Simulation summary

Task: estimate the r2SCAN meta-GGA result for tetragonal YSbSe (P4/nmm, tetragonal).
Answer: formation energy from the elements -1.53 eV per atom

Q: What does HSE06 hybrid DFT give for AcAs (Fm-3m)?
A: The computed direct band gap is 0.70 eV.

Q: What does r2SCAN+rVV10 with independent particles and HSE06's gap, at long wavelengths give for Rb2Na2BaP2 (R-3m)?
A: The static birefringence Δn (IPA) is 0.012 and the index of refraction n(λ → ∞) at the independent-particle level is 2.60.

Task: estimate the HSE06 hybrid DFT result for trigonal Y2GeI2 (P-3m1, trigonal).
Answer: computed band-gap energy 0.52 eV

Task: estimate the HSE06 hybrid DFT result for hexagonal K3TaF8 (P6_3mc, hexagonal).
Answer: electronic part of the relative permittivity (εel) 2.02, min. optical phonon freq. (Γ point) 31 cm⁻¹ and highest Γ-point phonon frequency including LO–TO splitting 640 cm⁻¹

Task: estimate the r2SCAN meta-GGA result for β-MoB.
Answer: formation energy from the elements -0.52 eV per atom
When MoB (I41/amd) is measured, the formation enthalpy is -103.9 kJ/mol (powder, 298 K).

Q: What does r2SCAN meta-GGA give for monoclinic Be7Al2S10 (C2, monoclinic) (remark: without LO-TO splitting)?
A: The ω_max(Γ) is 647 cm⁻¹.

Task: estimate the the Bethe-Salpeter equation (on r2SCAN's bands) result for monoclinic NaHS·H2O (C2/m, monoclinic).
Answer: first bright exciton's total oscillator strength 1.15 per nm³, exciton singlet–triplet splitting 569.5 meV, oscillator strength of the first bright exciton along its strongest polarization direction 3.4 per nm³, BSE-calculated electron–hole binding energy of the lowest-lying spin-singlet exciton 1.208 eV and energy offset ΔE of the lowest optically bright exciton from the lowest singlet state 0.000 meV

Q: What does r2SCAN+rVV10 give for spinel ZnAl2Se4?
A: The density ρ is 4.92 g/cm³, the decomposition energy (negative if stable) is 25 meV per atom and the cohesive energy is 3.81 eV per atom.
In the lab, ZnAl2Se4 (Fd-3m) shows a density of 4.84 g/cm³ (spinel, high-pressure phase, made at 4.5 GPa and 400 C, X-ray density).

Q: What does r2SCAN+rVV10 give for trigonal Li2SiCl6 (P-31m, trigonal)?
A: The mean atomic volume is 18.9 Å³ per atom.

Q: What does DFT (PBE) give for orthorhombic NbCO4 (Cmm2, orthorhombic)?
A: The low-frequency dielectric constant is 13.2.

Task: estimate the isotropic Eliashberg theory in PBEsol result for tetragonal Ti3RhH4 (P4/mmm, tetragonal).
Answer: superconducting Tc within the isotropic approximation to Eliashberg theory 0.6 K

Q: What does r2SCAN+rVV10 give for rhombohedral K2AgPBr6 (R-3, rhombohedral)?
A: The mh* along the heaviest direction is 0.41 m₀, the vertical energy spacing from the valence band edge to the next band below is 1.05 eV, the closest approach in energy of the next band to the lowest conduction band in the vicinity of the CBM is 1.79 eV, the minimum splitting between the top two valence bands near the VBM is 0.95 eV, the maximum electron or hole effective mass over all directions is 0.41 m₀ and the heavier of the conduction- and valence-band DOS masses is 1.10 m₀.

Task: estimate the r2SCAN meta-GGA result for tetragonal LiMg2Zr (P4/mmm, tetragonal).
Answer: formation energy from the elements 0.01 eV per atom

Task: estimate the PBEsol, from the optical spectrum result for CaZn2Ga2 (I4/mmm) (wavelength: 633, thickness: 10).
Answer: Drude plasma frequency 6.37 eV

Q: What does an independent-particle absorption spectrum (r2SCAN+rVV10, shifted to HSE06's gap) give for monoclinic InGa2Se3 (Cm, monoclinic)?
A: The birefringence at 589 nm is 0.002, the index of refraction n for 589 nm light is 2.95 and the computed absorption onset offset E_onset − Eg is 0.21 eV.

Task: estimate the r2SCAN meta-GGA result for triclinic Rb4GeSi2Te6 (P1, triclinic).
Answer: computed band-gap energy 1.98 eV

Task: estimate the HSE06 hybrid DFT result for trigonal Cs2Al2As2O7 (P-3m1, trigonal).
Answer: formation energy from the elements -2.18 eV per atom

Task: estimate the r2SCAN+rVV10, from the Fermi surface result for PtAu2Te6 (P-31m).
Answer: average plasma frequency ωp 5.65 eV

Q: What does HSE06 hybrid DFT give for orthorhombic Rb2NaInO3 (Cmme, orthorhombic)?
A: The net spin moment is 0.00 μ_B/atom.

Task: estimate the r2SCAN+rVV10 result for orthorhombic NaCaTa2O6 (Cmmm, orthorhombic).
Answer: spectral width of the transparent region above the lowest plasmon frequency 2.86 eV, width of the spectral range with hyperbolic behavior 0.34 eV, chroma 40, L* value 36, color coordinate a* 36 and b* (yellowness/blueness) 16

Q: What does r2SCAN+rVV10 give for hexagonal Ca2Pd4Zn3Al3 (P6/mmm, hexagonal)?
A: The net spin moment is 0.00 μ_B/atom.

Task: estimate the r2SCAN+rVV10 result for orthorhombic Li2TiS3 (Fddd, orthorhombic).
Answer: computed Kane parameter Ep for the transition across the lowest direct bandgap 0.00 eV and computed absorption onset offset E_onset − Eg 0.34 eV

Task: estimate the r2SCAN meta-GGA result for RuRhSb2 (P21/c).
Answer: density ρ 10.03 g/cm³, decomposition energy (negative if stable) -13 meV per atom, cohesive energy 4.58 eV per atom and electronic DOS g(EF) 0.15 per eV per atom